First-principles data

crystal, space group, case, experiment, theory, result
zincblende cuprous chloride, -, -, electronic permittivity 3.74, PBE+D3, ε_inf 5.22
defect chalcopyrite zinc thiogallate, -, -, -, PBE+D3, formation energy from the elements -0.8 eV atom⁻¹
bytízite (Cu₃SbSe₃), -, on the r2SCAN structure, "band gap 0.95 eV (powder, 295 K, optical absorption edge)", HISS, calculated bandgap energy 1.6 eV
silver orthoperiodate, "R3̄c, rhombohedral", -, volume 13.63 Å³/atom (diffraction), AM05, volume 13 Å³/atom